Calculated properties

We ran rSCAN on Mo<sub>2</sub>RhPt (No. 47) and found that its density of electronic states g(E) within roughly 0.2 eV on either side of the Fermi level is 0.720 states/eV per atom and its avg. Fermi velocity v<sub>F</sub> is 4.407 10⁵ m/s. We ran PBEsol on Pb<sub>2</sub>CdSSe<sub>2</sub> (No. 164) and found that its average volume per atom is 25.4 Å3/atom. We ran vdW-DF2 on InTiAl<sub>2</sub>Sb<sub>4</sub> (No. 82) and found that its net spin moment is 0.12 μ_B/atom. When ZnSnF<sub>6</sub> (zinc hexafluorostannate) (No. 148) (ε<sub>biax</sub> = +1.5% in the (0001) plane) is calculated with HSE06, the theoretical direct gap E<sub>g</sub>,dir is 6.342 eV. When Al3PAs2 (P3m1) is calculated with HSE06, the theoretical E<sub>gap</sub> is 2.07 eV. We ran SCAN+rVV10 on BiTiO<sub>3</sub> (No. 167) and found that its average volume per atom is 12.0 Å3/atom. We ran PET-MAD-S 1.6 (machine-learned potential) on Nb2ZnGa5 (Cmmm) and found that its enthalpy of formation is -0.32 eV per atom. We ran AM05 on TiMo<sub>3</sub> (No. 71) and found that its average volume per atom is 15.2 Å3/atom. When NaLiH<sub>4</sub>O<sub>2</sub>BrI (No. 6) (external pressure of 2 GPa) is calculated with HSE06, the theoretical E<sub>gap</sub> is 5.10 eV. When Ta2Co2Ir3Rh (Fmmm) is calculated with HSE06, the average volume per atom is 13.7 Å3/atom. We ran PBEsol+DMFT on NiCN2 (R-3m) (-1.5% biaxial strain in the (0001) plane) and found that its largest long-lived d-shell local moment in the paramagnetic state is 1.775 Bohr magnetons and its largest unscreened (instantaneous) d-shell local moment is 1.841 Bohr magnetons. We ran SevenNet-0 (machine-learned potential) on TaNb<sub>3</sub>V<sub>4</sub>Al<sub>4</sub> (No. 25) (remark: doubtful: it relaxed to a cell whose proportions differ from the given one's by over 8%) and found that its Hill shear modulus is 51.08 GPa, its VRH Young's modulus is 136.8 GPa, its maximum zone-centre vibrational frequency of the computational cell is 394.2 cm⁻¹, its ΔH<sub>mix</sub> relative to TaVAl (Imma) and NbVAl (Imma) is 0.569 meV/atom, its Poisson's ratio (Hill) is 0.339 and its longitudinal sound velocity v<sub>l</sub> (polycrystalline) is 5.575 km/s. We ran PBEsol on TaNbWCu (No. 99) and found that its average volume per atom is 15.6 Å3/atom. When Ta<sub>2</sub>NbTi<sub>3</sub>C<sub>3</sub> (No. 156) is calculated with PBEsol, the lowest ω<sub>opt</sub>(Γ) (< 0 if imaginary) is -73.32 cm⁻¹. As measured, unstrained MgTe (phase not stated) has a band gap of 3.49 eV. When B8 magnesium telluride (shear strain of +3% between the [1-100] and [11-20] directions) is calculated with HSE06, the theoretical E<sub>gap</sub> is 1.47 eV. When Pb<sub>4</sub>HgS<sub>2</sub>Se<sub>3</sub> (No. 160) is calculated with PBEsol, the hole conductivity effective mass (directional harmonic mean) is 0.579 m₀. As measured, unstrained Fe0.75Pt0.25 (Pm-3m) has a saturation moment per atom of 2.15 μB. We ran r2SCAN on L12 Fe3Pt (Pm-3m) (-1.2% biaxial strain in the (110) plane) and found that its net spin moment is 2.33 μ_B/atom. We ran rigid-ion Morse (force field) on Mg<sub>5</sub>ZnO<sub>6</sub> (No. 155) (ε<sub>biax</sub> = +0.5% in the (0001) plane) and found that its average volume per atom is 11.3 Å3/atom. When MgWF<sub>6</sub> (No. 225) is calculated with PET-MAD-S 1.6 (machine-learned potential), the longitudinal sound velocity v<sub>l</sub> (polycrystalline) is 5.457 km/s, the transverse acoustic velocity v<sub>T</sub> in polycrystalline form is 2.818 km/s and the Debye temperature from elastic wave velocities is 378.1 K. When InGaAl₂O₆ (R3̄) (uniaxial strain ∥ [0001]: -0.5%) is calculated with PET-OMAD-S (machine-learned potential), the ΔE vs. the undeformed cell is 0.191 meV/atom and the uniaxial stress σ (positive in tension) is -1.182 GPa. When InBiTe<sub>2</sub> (No. 160) is calculated with mTASK (remark: doubtful), the conduction-band effective mass is 0.26 m₀. When Mg2ScAu (P4mm) is calculated with PBEsol, the ρλ perpendicular to the c-axis is 14.35 10⁻¹⁶ Ω m², the product of resistivity and electron mean free path along the c direction is 13.08 10⁻¹⁶ Ω m², the Poisson's ratio (Hill) is 0.288, the longitudinal sound velocity v<sub>l</sub> (polycrystalline) is 4.057 km/s, the transverse acoustic velocity v<sub>T</sub> in polycrystalline form is 2.213 km/s and the Debye temperature from elastic wave velocities is 270.1 K. We ran r2SCAN on NaCd<sub>2</sub>AlS<sub>4</sub> (No. 121) and found that its lowest ω<sub>opt</sub>(Γ) (< 0 if imaginary) is 62.81 cm⁻¹, its average electronic part of the relative permittivity is 4.557, its isotropically averaged refractive index n(λ → ∞) is 2.135 and its optical birefringence (extraordinary minus ordinary) is -0.031. We ran HSE06 on Ta<sub>4</sub>Re (No. 166) and found that its average volume per atom is 17.2 Å3/atom. When CaMo<sub>2</sub>O<sub>5</sub> (No. 59) (with the lattice vectors of CaV<sub>2</sub>O<sub>5</sub>) is calculated with r2SCAN (remark: without LO-TO splitting), the highest phonon wavenumber at q = 0 (without LO–TO splitting) is 857 cm⁻¹. When TiCo2Pt (P4/mmm) is calculated with SevenNet-l3i5 (machine-learned potential), the elastic constant C<sub>44</sub> is 86.35 GPa, the Poisson's ratio (Hill) is 0.343, the longitudinal sound velocity v<sub>l</sub> (polycrystalline) is 5.106 km/s, the transverse acoustic velocity v<sub>T</sub> in polycrystalline form is 2.498 km/s and the Debye temperature from elastic wave velocities is 354.6 K. When Au<sub>2</sub>NiIn (No. 139) is calculated with rMS-RPBEl, the density of electronic states g(E) within roughly 0.2 eV on either side of the Fermi level is 0.476 states/eV per atom and the avg. Fermi velocity v<sub>F</sub> is 7.831 10⁵ m/s. Experimentally, unstrained W (Pm-3n) has a volume of 16.42 Å³/atom (diffraction). When A15 tungsten (ε<sub>biax</sub> = -1.2% in the (110) plane) is calculated with EAM (force field), the average volume per atom is 15.0 Å3/atom. We ran HSE06+BSE on Au<sub>2</sub>Al<sub>2</sub>Se<sub>3</sub>S (No. 6) and found that its binding energy of the lowest Q = 0 exciton is 0.352 eV and its E<sub>X</sub> (lowest bright state) is 2.427 eV. When TaTi4CN4 (P3m1) is calculated with SevenNet-0 (machine-learned potential), the Hill shear modulus is 126.8 GPa, the VRH Young's modulus is 332.6 GPa, the elastic constant C<sub>11</sub> is 506.3 GPa, the elastic constant C<sub>12</sub> is 197.9 GPa, the elastic constant C<sub>13</sub> is 135.2 GPa and the elastic constant C<sub>33</sub> is 718.4 GPa. When Pb<sub>3</sub>ZnS<sub>4</sub> (No. 38) is calculated with r2SCAN (remark: doubtful), the average electronic part of the relative permittivity is 10.89 and the isotropically averaged refractive index n(λ → ∞) is 3.300. We ran r2SCAN on Te3Se5O18 (R3) (remark: doubtful: it includes the strain energy of another functional's geometry) and found that its enthalpy of formation is -0.71 eV per atom.